Calculated properties

CdZn$_{3}$S$_{4}$ [P3m1], +2.4% uniaxial strain along [0001]
functional: RPBE
calculated band gap: 1.52 eV
experimental value: Cd0.25Zn0.75S (alloy, P63mc): band gap = 3.2 eV (film, optical absorption)

HfTiSe$_{4}$ [Cmmm], +3% uniaxial strain along [100]
functional: r2SCAN
volume per atom: 24.9 Å^3/atom

Mo$_{2}$SSe$_{3}$, two-dimensional (2D) nanosheet, +3.2% uniaxial strain along a shortest lattice vector
functional: r2SCAN
remark: doubtful
conduction band minimum below the vacuum level: 3.95 eV

Sn2C3Si3 [P3m1]
functional: r2SCAN
near-Fermi-level density of states (DOS, window half-width ≈ 0.2 eV): 0.190 states/eV per atom

ReHfTe$_{4}$ [P3m1]
functional: rev-vdW-DF2
total magnetic moment per atom: 0.16 μB/atom

NbW2 [Fmmm]
functional: MACE-MPA-0 (machine-learned potential)
E$_{form}$: -0.06 eV atom⁻¹

MnZnAsF [P3m1], at 6 GPa
functional: HSEsol
max. atomic spin moment m$_{s}$: 4.220 Bohr magnetons

B3 MgS, +1.5% uniaxial strain along [111]
functional: SevenNet-0+D3(BJ) (machine-learned potential)
remark: without LO-TO splitting
highest Γ-point phonon frequency: 307 cm^-1
experimental value: unstrained MgS (Fm-3m): highest zone-centre phonon = 240 cm⁻¹ (infrared spectroscopy)